Calculations on the (21-31) surface of rhombohedral Zn2GeO4 (zinc germanate) in R-3 with r2SCAN yield an IP of 6.79 eV. With r2SCAN+rVV10, we obtain for the tetragonal KVCl6(112) surface in I-4 (remark: may be polar) a surface energy σ of 0.28 J/m². Calculations on rhombohedral ordered Ga0.5Al0.5Te in R3m with HSE06+D3 yield a calculated bandgap of 0.95 eV. Calculations on hexagonal AlTa3O6 in P6322 (temperature: 300) with r2SCAN yield a lattice thermal conductivity κ_L in the c direction at 300 K from the phonon BTE with the r2SCAN functional of 12.01 W/m-K. Calculations on trigonal TiTa14V3C9 in P3 with r2SCAN yield a K_0 of 257 GPa. Calculations on orthorhombic Cu2SiO3 in Cmc21 with perturbation theory (r2SCAN) yield an electronic dielectric constant supplied to AMSET of 4.3. Calculations on SbTe2 in P-3m1 with rev-vdW-DF2 yield a density of 6.55 g/cm^3, a decomposition energy (negative if stable) of 59 meV per atom and a density of states at the Fermi energy of 0.67 per eV per atom. Calculations on Pt2GaAl2Ge in Pnma with r2SCAN, from the optical spectrum yield an ω_p,intra of 6.15 eV. Calculations on rhombohedral PtSiS in R3m with r2SCAN+D4 yield a density of 7.92 g/cm^3 and a decomposition energy (negative if stable) of 220 meV per atom. With Boltzmann equation in r2SCAN+rVV10, with B's mass set to 69.7, we obtain for cristobalite-like boron phosphate (temperature: 300, mass of: B, mass: 69.7) an off-diagonal share of the phonon thermal conductivity at 300 K from r2SCAN Boltzmann transport with one atomic species assigned a different mass of 0.27 %, a Γ_4ph/Γ_total of heat-carrying phonons at 300 K (r2SCAN, BTE, mass of one element changed) of 7.1 %, a phonon mean free path at 50% cumulative lattice thermal conductivity at 300 K (BTE, r2SCAN, one element's mass changed) of 72.7 nm, a lattice thermal conductivity along the a axis at 300 K from the Boltzmann transport equation in r2SCAN with the atomic mass of one element changed of 52.41 W/m-K, a b-axis lattice thermal conductivity at 300 K (BTE, r2SCAN) with the atomic mass of one element changed of 52.41 W/m-K and a c-axis lattice thermal conductivity at 300 K from the Boltzmann transport equation in r2SCAN with the atomic mass of one element altered of 41.50 W/m-K. With r2SCAN, we obtain for the (103) surface of ReGaSi in P4/nmm a surface energy σ of 2.15 J/m². With HSE06, we obtain for monoclinic RuBi2Sb2I2 in Cm a calculated lowest direct bandgap of 1.09 eV. With r2SCAN+rVV10, harmonic, we obtain for monoclinic Rb4Hf2(O2)F10 in C2/m (element: O) an RMS displacement of O along one axis at 298 K (r2SCAN) of 0.148 angstrom. Calculations on orthorhombic ordered BeTe0.5Se0.5 in Pna21 with a fit to the RPA's screening (on r2SCAN's bands) yield a range-separation parameter of the model dielectric function of 1.24 Å⁻¹. With r2SCAN, we obtain for orthorhombic NaCa3Bi2N4 in Pmmm a K_0 of 35 GPa. With r2SCAN+rVV10, we obtain for tetragonal rutile tin dioxide a cell volume per atom of 12.0 Å³/atom. In the lab, it shows a volume of 11.92 Å³/atom (diffraction). Calculations on zinc blende magnesium selenide in F-43m (temperature: 300, grain: 20) with Boltzmann equation in PET-MAD, on a structure that the potential relaxed and DFT didn't yield a mean phonon thermal conductivity κ_ph at 300 K and 20 nm grain size from the Boltzmann transport equation with a machine-learned interatomic potential of 5.47 W/m-K. With r2SCAN+rVV10, we obtain for tetragonal GeMo2O6 in P42/mnm a calculated bandgap of 0.00 eV. Calculations on monoclinic ScSnS3 in C2/m with r2SCAN yield a K_0 of 42 GPa. Calculations on the (10-12) surface of Ti3GeN2 in P63/mmc with r2SCAN yield a surface energy σ of 1.77 J/m². Calculations on orthorhombic CaNb2O4 in Pmm2 (temperature: 300) with Boltzmann equation in PET-MAD, on a structure that the potential relaxed and DFT didn't yield a Λ_50 at 300 K (phonon BTE, MLIP) of 60.5 nm, a 300 K lattice thermal conductivity (LTC) along a from the Peierls–Boltzmann equation using a machine-learned potential of 25.91 W/m-K, a lattice contribution to the thermal conductivity along b at 300 K (Boltzmann transport, ML interatomic potential) of 10.87 W/m-K and a lattice thermal conductivity κ_L in the c direction at 300 K from the phonon BTE with a machine learning interatomic potential of 28.01 W/m-K. Calculations on hexagonal WRe2N in P-6m2 with r2SCAN yield a cell volume per atom of 12.5 Å³/atom. With linear response in r2SCAN, we obtain for monoclinic Ti3NbMo2C6 in C2/m a λ of 0.87. Calculations on orthorhombic Ba2ZnAs2 in Ibam with r2SCAN yield a cell volume per atom of 30.7 Å³/atom. In experiments on Ba2ZnAs2 (Ibam), the volume is 30.14 Å³/atom (200 K, diffraction). Calculations on orthorhombic BeGeN2 in Pmc21 with HSE06 yield an E_f of -0.69 eV per atom. Calculations on cubic TiNi3H in Pm-3m with r2SCAN yield a largest atomic magnetic moment of 0.34 Bohr magnetons, a saturation magnetisation μ_0M_s of 0.23 T, an abs((N_↑ − N_↓)/(N_↑ + N_↓)) at E_F of 86 % and a magnetic energy difference ΔE = E_other − E_FM (lowest-energy other order) of 32 meV per magnetic atom. Calculations on trigonal TlPb2BiAsF5 in P3m1 with rev-vdW-DF2 yield an E_f of -1.78 eV per atom. With r2SCAN, we obtain for cubic RbBa3Ca12Nb16O48 in Fm-3 a modulus of elasticity in shear of 89 GPa and a Young's modulus of elasticity of 229 GPa. With r2SCAN, we obtain for Sm2Zr3O9 in P-1 (remark: 4f moments left out) a net magnetization of 0.00 μ_B/atom. Calculations on the trigonal Y3NiRh2(01-11) surface in P-3m1 (no spin) with r2SCAN yield a surface energy σ of 1.34 J/m². With r2SCAN, intrinsic part, bands filled at 300 K, we obtain for AuPo2Te3 in Cmcm a σ_SH (r2SCAN) of -150 ħ/e S/cm and a r2SCAN spin Hall conductivity with spin polarization parallel to the spin current of 506 ħ/e S/cm. Calculations on Pb7Bi4Te11Se2 in P-1 (temperature: 600, bands: hse06, carriers: electrons, doping: 19) with perturbation theory (r2SCAN) yield an electronic dielectric constant supplied to AMSET of 22.5.